Crystal  Space group  Functional  Remark  Result  experiment
ε-InSe  P-6m2  SevenNet-0+D3(BJ) (machine-learned potential)  without LO-TO splitting  highest phonon wavenumber at q = 0 (without LO–TO splitting) 235 cm⁻¹  highest zone-centre phonon = 226 cm⁻¹ (Raman scattering)
As4S3Te3  C2/m  rev-vdW-DF2  -  theoretical band gap Eg 0.00 eV  -
CoNiAl2  P4/mmm  PBE  -  mass per unit volume 5.984 g/cm^3; average nearest-neighbor distance 2.484 Å; length of lattice vector a 2.894 Å; c lattice constant 5.684 Å; average nearest-neighbor distance at the 14-coordinate Ni site 2.665 Å  -
NaCaNbBiO6  F-43m  r2SCAN  -  mass per unit volume 5.418 g/cm^3; average nearest-neighbor distance 2.177 Å; length of lattice vector a 8.267 Å; average nearest-neighbor distance at the 12-coordinate Ca site 2.925 Å  -